AM05 predicts that rhombohedral InGaO3 (space group R3c) (-1.5% biaxial strain in the (0001) plane) has a cell volume per atom of 11.1 Å³ per atom. Experimentally, unstrained InGaO3 (P63/mmc) has a volume of 11.42 Å³/atom (diffraction). DFT-LDA gives rhombohedral ordered Sc0.4In0.2Ga0.4N (space group R3m) a cell volume per atom of 10.5 Å³ per atom. r2SCAN meta-GGA gives orthorhombic TiPtSi (space group Pnma) (+1.6% biaxial strain in the (001) plane) a cell volume per atom of 15.1 Å³ per atom. SevenNet-0 (machine-learned potential) gives Ti2TaNbN4 (space group Pmm2) a cell volume per atom of 10.3 Å³ per atom. rigid-ion Morse (force field) predicts that monoclinic ordered Sn0.75Ge0.25O2 (space group C2/m) (-3% uniaxial strain along [100]) has a cell volume per atom of 11.2 Å³ per atom. PET-MAD-S 1.6 (machine-learned potential) predicts that trigonal Ti2Ta (space group P3m1) has a cell volume per atom of 17.4 Å³ per atom. CHGNet 0.3.0 (machine-learned potential) gives AlB2-type TiB2 (space group P6/mmm) (at 8 GPa) a cell volume per atom of 8.3 Å³ per atom. Measurements on TiB2 (P6/mmm) at ambient pressure find a volume of 8.59 Å³/atom (diffraction). DFT (PBEsol) gives trigonal InAl2As3 (space group P3m1) a cell volume per atom of 24.6 Å³ per atom. r2SCAN meta-GGA predicts that monoclinic potassium tetrafluorocuprate(II) (space group P2_1/c) has a cell volume per atom of 16.0 Å³ per atom. As measured, K2CuF4 (I4/mmm) has a volume of 15.64 Å³/atom (diffraction). DFT-LDA predicts that tetragonal Mo4N3 (space group I4/mmm) has a cell volume per atom of 10.6 Å³ per atom. DFT (PBE) gives Pb3Zr2Se7 (space group I4/mmm) a cell volume per atom of 29.0 Å³ per atom. PW91 gives In3Ga5N8 (space group Pm) a cell volume per atom of 13.5 Å³ per atom. PBEsol+D3 predicts that 4H-SiC (space group P63mc) (-1.5% biaxial strain in the (0001) plane) has a cell volume per atom of 10.1 Å³ per atom. As measured, unstrained SiC (R3m) has a volume of 10.35 Å³/atom (diffraction). SevenNet-0 (machine-learned potential) gives trigonal B3PSb2 (space group P3m1) (-1% biaxial strain in the (0001) plane) a cell volume per atom of 16.2 Å³ per atom. MACE-MPA-0 (machine-learned potential) gives orthorhombic ZrGeSi2O8 (space group Imm2) a cell volume per atom of 9.8 Å³ per atom. MACE-MPA-0 (machine-learned potential) gives cubic CuBi (space group Fm-3m) a cell volume per atom of 22.5 Å³ per atom.